MgPbTi2O6 in I4mm / MACE-MPA-0 (machine-learned potential) / formation energy per atom: -2.7 eV per atom
rhombohedral antimony in R-3m / PBEsol / polycrystalline shear modulus in the Voigt-Reuss-Hill approximation: 29.29 GPa / VRH-averaged elastic modulus E: 72.08 GPa / elastic modulus C11: 100.9 GPa / elastic modulus C12: 27.61 GPa / elastic modulus C13: 27.66 GPa / elastic modulus C33: 52.49 GPa; vs measured: shear modulus = 20 GPa (trigonal), Young's modulus = 77.9 GPa (298 K), C11 = 101.3 GPa (single crystal, 295 K), C12 = 31.4 GPa (trigonal, single crystal, 298 K), C13 = 29.2 GPa (single crystal, 295 K), C33 = 42.7 GPa (single crystal, 293 K, ultrasonic)
Ti3MoSi3Ge in Pmm2, +2.4% biaxial strain in the (100) plane / r2SCAN+rVV10 / electronic DOS in a window of about ±0.2 eV centered on the Fermi energy: 0.538 states/eV per atom / ⟨σ_∥⟩ (tension positive): 4.556 GPa
tetragonal strontium titanate, -3.6% biaxial strain in the (001) plane / PBE (remark: without LO-TO splitting) / highest Γ-point phonon frequency: 833 cm-1; vs measured: unstrained SrTiO3 (cubic perovskite, Pm-3m): highest zone-centre phonon = 546.1 cm⁻¹ (single crystal, 300 K, FTIR reflectivity)
Ge4SSe7 in C2, +1% biaxial strain in the (010) plane / r2SCAN+D3(BJ) / hole effective mass m_h* harmonically averaged over directions: 0.545 m_0
Co2Ge in Pnma, -2% biaxial strain in the (010) plane / PBEsol / a-axis lattice constant: 4.861 Å / unit-cell edge length b: 3.853 Å / c-axis lattice parameter: 7.005 Å / ρ: 9.645 g/cm^3 / nearest-neighbor distance averaged over all atoms: 2.351 Å / minimum distance from Co to its nearest neighbors: 2.331 Å; vs measured: Co2Ge (orthorhombic Co2Si-type, Pnma): a = 5.02, b = 3.82, c = 7.26 Å (XRD, on the paper's own axes); unstrained Co2Ge (hexagonal, P63/mmc): density = 8.91 g/cm³ (theoretical)
potassium hexafluorostannate in Fm-3m / r2SCAN / volume per atom: 16 A^3/atom
beta-indium(III) selenide in R-3m / PBE+D3(BJ) / volume per atom: 25 A^3/atom; vs measured: volume = 27.85 Å³/atom (diffraction)
RuMnS4 in Cmmm / PBE (remark: not the ground state) / ρ: 4.581 g/cm^3 / nearest-neighbor distance averaged over all atoms: 2.305 Å / a-axis lattice constant: 7.605 Å / unit-cell edge length b: 7.606 Å / c-axis lattice parameter: 3.562 Å / mean distance d_avg of the 3 nearest atoms from the S site: 2.318 Å
TaReS4 in P-6m2 / LDA / electronic DOS in a window of about ±0.2 eV centered on the Fermi energy: 0.711 states/eV per atom / maximum site-projected spin moment: 0.001 Bohr magnetons
Hf3NbN4 in P4/mmm / PBE / volume per atom: 12 A^3/atom
GdPtHgAg in F-43m / PBE / magnetic moment: 1.8 μ_B/atom
Li2FeCoP2 in P-4m2, +1% biaxial strain in the (001) plane / r2SCAN+rVV10 (remark: doubtful: the average over energy may be far from the value at the Fermi level itself, and can even change the other way) / electronic DOS in a window of about ±0.2 eV centered on the Fermi energy: 0.217 states/eV per atom
YSc2Ga2N5 in R3m / r2SCAN / CBM effective mass: 0.45 m_0
Na2CoPbO4 in C2/m / PBE / ρ: 6.223 g/cm^3 / nearest-neighbor distance averaged over all atoms: 2.230 Å / a-axis lattice constant: 11.09 Å / unit-cell edge length b: 3.253 Å / c-axis lattice parameter: 5.650 Å / conventional-cell β: 99.88 deg
boron nitride in P-6m2, +2% biaxial strain in the (0001) plane / r2SCAN+rVV10 (remark: doubtful: the k-points may have missed a band edge, or a crossing of bands) / CBM effective mass: 0.76 m_0
Mo4SSeTe6 in P3m1 / rev-vdW-DF2 / formation energy per atom: -0.4 eV per atom
Ta2W3Ge5Si5 in Cm, -1.2% uniaxial strain along [010] / PBEsol / electronic DOS in a window of about ±0.4 eV centered on the Fermi energy: 0.252 states/eV per atom / strain energy per atom: 2.831 meV per atom / uniaxial tensile stress (negative in compression): -5.211 GPa
TaZrS4 in P2/m / LDA (remark: doubtful: it includes the strain energy of another functional's geometry) / formation energy per atom: -1.4 eV per atom
SiSn in R3m / PBEsol (remark: doubtful) / electronic DOS in a window of about ±0.2 eV centered on the Fermi energy: 0.108 states/eV per atom
CuInCl4 in R-3m / PBEsol / ρ: 4.028 g/cm^3 / nearest-neighbor distance averaged over all atoms: 2.234 Å / a-axis lattice constant: 5.234 Å / first-shell ⟨d⟩ at the Cl site: 2.857 Å
tetragonal bismuth oxychloride in P4/nmm, at 6 GPa / PET-OMat-S+D3(BJ) (machine-learned potential) / min. optical phonon freq. at Γ (imag. as negative): 81.85 cm-1
Ge2BiSb3Te8 in Pm / rev-vdW-DF2 / volume per atom: 32 A^3/atom
LiCuH2 in R-3m, started as C2/m / PBE (remark: doubtful) / hole effective mass m_h* harmonically averaged over directions: 0.172 m_0
B2NP in Amm2 / HSEsol / calculated smallest direct gap: 1.874 eV
rocksalt lead telluride in Fm-3m / HSEsol / calculated smallest direct gap: 0.999 eV; vs measured: smallest direct gap = 0.32 eV (rocksalt, 300 K, direct)
beta-quartz silica, +0.5% uniaxial strain along [0001] / WC / calculated bandgap energy: 5.7 eV; vs measured: unstrained SiO2 (phase not stated): band gap = 9.0 eV (300 K)
Li2LuInI6 in Fm-3m / HSE06 / calculated smallest direct gap: 2.889 eV
Hg2SeTe in P3m1, +3% uniaxial strain along [11-20], other dimensions held / SevenNet-0 (machine-learned potential) / strain energy per atom: 4.213 meV per atom / uniaxial tensile stress (negative in compression): 1.308 GPa
PbSi3C2Ge2 in P3m1 / PBE / electronic DOS in a window of about ±0.4 eV centered on the Fermi energy: 0.245 states/eV per atom
Mo7CrN8 in P3m1, +2.4% biaxial strain in the (0001) plane / PBEsol / strain energy per atom: 19.40 meV per atom / ⟨σ_∥⟩ (tension positive): 12.74 GPa
SrPb3 in Pm-3m / MS2 / calculated bandgap energy: 0.0 eV; vs measured: band gap = 0 eV (a metal, no gap)